Calculated properties

Within MACE-MPA-0 (machine-learned potential), Cs₃SbTe₃ in #160 is found to have a volume of 51.0 Å^3/atom. Hf4SiC2S in P-6m2 was studied in GGA-PBEsol, where its volume equals 14.8 Å^3/atom. Within GGA-PBEsol, CdHfN₂ in #166 (remark: without LO-TO splitting) is found to have a highest optical phonon frequency at Γ of 597 cm⁻¹. Within SCAN, Al₅NbRh₄ in #123 is found to have an average DOS within approximately ±0.2 eV of the Fermi level of 0.279 states/eV per atom. BeZn2S3 in Imm2 was studied in TM (remark: doubtful: the cell isn't fully relaxed), where its hole conductivity effective mass (directional harmonic mean) equals 0.482 m0. Within r²SCAN0, α-GeTe in R3m (-1.6% biaxial strain in the (10-10) plane) is found to have a calculated band gap Eg of 1.20 eV. Experiment gives unstrained GeTe (distorted rock salt, R3m) a band gap of 0.6 eV. Within GGA-PBEsol, Al3P2As in P-4m2 is found to have a static dielectric constant ε0 of 10.8. Within GGA-PBEsol, Fe₃PbSi₂ in #187 is found to have an aggregate shear-wave velocity VS of 2.455 km s⁻¹ and a θD from the mean sound velocity of 335.3 K. Within GGA-PBEsol, AlB2-type BaGa₂ in #191 is found to have a ΔHf of -0.49 eV/atom. Within PET-OMat-S (machine-learned potential), BPt in #12 is found to have a volume of 11.9 Å^3/atom. Experimentally, BPt (P63/mmc) has a volume of 9.91 Å³/atom (diffraction). GaAl4AsSb4 in R3m was studied in PET-OMAD-S (machine-learned potential), where its min. optical phonon freq. at Γ (imag. as negative) equals 37.65 cm⁻¹. Within r²SCAN+D3(BJ)-ATM+SOC, O₃SrZr in #62 (+2% (001) biaxial strain) is found to have a volume of 14.1 Å^3/atom. In experiments on unstrained O3SrZr (Pnma), the volume is 13.79 Å³/atom (diffraction). AuZn3 in Pm-3m was studied in AM05, where its average DOS within approximately ±0.2 eV of the Fermi level equals 0.240 states/eV per atom, its mean magnitude of the group velocity on the Fermi surface equals 13.36 10⁵ m/s, its GH equals 27.58 GPa, its Hill-averaged Young's modulus equals 76.73 GPa, its C11 equals 149.6 GPa and its C12 equals 101.7 GPa. GaAl2N3 in Imm2 (+1.5% uniaxial strain along [001], other dimensions held) was studied in GGA-PBEsol, where its static dielectric constant ε0 equals 9.2. Within PET-OMAD-S (machine-learned potential), CGa₃La₂ in #44 is found to have a compression modulus of 75 GPa. PdPtSn₄ in #123 was studied in r²SCAN, where its ΔHf equals -0.39 eV/atom. W2Ge in P-3m1 was studied in RPA@r²SCAN, where its ΔHf equals 0.32 eV/atom. Au₄HfMn in #12 was studied in optPBE-vdW, where its magnetization M equals 0.71 Bohr magnetons per atom. Within mBEEF, C40 Si₂V is found to have an average DOS within approximately ±0.2 eV of the Fermi level of 0.532 states/eV per atom. BiCrF₆ in #148 was studied in PBEsol+DMFT, where its largest lasting magnetic moment of any d shell in the paramagnetic regime equals 2.942 Bohr magnetons and its maximum short-time (τ = 0) d-shell moment equals 3.025 Bohr magnetons. TiTaNbC3 in P-3m1 was studied in r²SCAN, where its volume equals 10.9 Å^3/atom. Ga₂O₄ScSe₂Y in #107 was studied in GGA-PBEsol, where its polycrystalline P-wave velocity equals 5.785 km s⁻¹, its aggregate shear-wave velocity VS equals 3.078 km s⁻¹ and its θD from the mean sound velocity equals 409.9 K. Within r²SCAN, NiAs-type SeTi (-2% (11-20) biaxial strain) is found to have a volume of 16.8 Å^3/atom. As measured, unstrained SeTi (P63/mmc) has a volume of 17.06 Å³/atom (diffraction). Within GFN1-xTB (tight binding), open-framework Si (Si24) (+0.8% [010] uniaxial strain) (remark: without LO-TO splitting) is found to have a highest optical phonon frequency at Γ of 471 cm⁻¹. As measured, unstrained Si (Fd-3m) has a highest zone-centre phonon of 520 cm⁻¹ (Raman scattering).